Calculated properties

formula & space group & functional & computed E_gap [eV] & observed \\
\hline
trigonal ordered Ga0.75In0.25N & P3m1, No. 156 & GGA-PBEsol & 0.68 & Ga0.75In0.25N (alloy, wurtzite, P63mc): band gap = 2.71 eV (film, spectroscopic ellipsometry) \\